First-principles data

Task: estimate the PBE0@PBE result for AlB3N2P2 in Imm2.
Answer: calculated bandgap energy 2.62 eV

Q: What does TPSS give for TiCo6Ge4Si2 in P-6m2?
A: The calculated bandgap energy is 0.00 eV.

Task: estimate the HSE06@PBE result for Pb2HfGeN4 in Cm (+3% uniaxial strain along [100], other dimensions held).
Answer: calculated bandgap energy 2.62 eV

Task: estimate the DFT-PBEsol result for ZnReS4 in P2/m (at 6 GPa).
Answer: calculated bandgap energy 0.00 eV

Q: What does PW91 give for HfSn3S8 in R-3m?
A: The calculated bandgap energy is 0.57 eV.

Task: estimate the DFT-PBE result for La2Ag3Cu3Al4 in Amm2 (+1.6% uniaxial strain along [010]).
Answer: calculated bandgap energy 0.00 eV

Task: estimate the HSE03 result for Li2SrTaNbSe7 in Cmmm (remark: doubtful: the step to a band edge, which was taken from another method's bands, may not hold here).
Answer: calculated bandgap energy 0.00 eV

Task: estimate the mBJ result for SrSnZr2O6 in Pmm2.
Answer: calculated bandgap energy 3.48 eV

Q: What does revTPSS give for ordered Sn0.25Si0.625Ge0.125 in P3m1 (-0.5% uniaxial strain along [11-20])?
A: The calculated bandgap energy is 0.00 eV.

Task: estimate the DFT-PBEsol result for BaSrZr2O6 in P4/mmm (at 4.5 GPa).
Answer: calculated bandgap energy 3.26 eV

Task: estimate the DFT-PBE result for ordered Sn0.5Ge0.25Si0.25 in Pmm2 (+0.5% biaxial strain in the (001) plane).
Answer: calculated bandgap energy 0.00 eV

Q: What does HSE06@PBE give for Rb2PdC2 in P-3m1?
A: The calculated bandgap energy is 2.51 eV.
In experiments on Rb2PdC2 (P-3m1), the optical gap is 2.77 eV (at the absorption edge's inflection point, at an unstated temperature, by diffuse reflectance, on a powder).